Computed values

VPd3 in Pm-3m, +4.5% uniaxial strain along [001], other dimensions held by r2SCAN meta-GGA (remark: doubtful: the cells may be in different spin or electronic states, so their differences needn't come from the stated change) => net moment 0.37 μB/atom
CBr3F3Ge in C2/m, at 3 GPa by DFT-LDA => calculated band gap 3.12 eV
CoNi4 in Immm, No. 71, constrained to the RuNi4 lattice by DFT (PBEsol) => calculated band gap 0.00 eV
HfPd2Cu in Pmmn by PET-MAD-S 1.6 (machine-learned potential) => elastic Debye temperature 283.7 K
Ba2Cu2SeTe2 in C2/m, No. 12 by PET-OMat-S (machine-learned potential) => bulk modulus 32 GPa
RbPbBi in P63mc by DFT (PBEsol) => shear modulus (Hill average) 9.48 GPa, Young's modulus (Hill average) 24.35 GPa, elastic constant C11 32.66 GPa, elastic constant C12 15.80 GPa, elastic constant C13 12.23 GPa
RbTl3I4 in Cmmm by SevenNet-0 (machine-learned potential) (remark: without LO-TO splitting) => top optical phonon 70 cm-1
Ni3Cu5 in P4mm, +1% uniaxial strain along [110] by EAM (force field) => energy relative to the unstrained cell 0.541 meV/atom, uniaxial stress, positive in tension 1.454 GPa
Li2Pb2Se3 in C2/m, No. 12 by optB88-vdW => calculated band gap 0.51 eV
TeS in P1, at 0.5 GPa by DFT (PBEsol) => volume 25.3 Å³/atom
Au2LaMgZn2 in C2/m, No. 12 by mBEEF => volume 20.4 Å³/atom
Ga2Te5 in Cmc21, No. 36, uniaxial strain ε = +0.8% along [100] by DFT-LDA => calculated band gap 0.73 eV; vs measured: Ga2Te5 (I4/m): smallest direct gap = 1.36 eV (film, optical absorption corrected for scattering)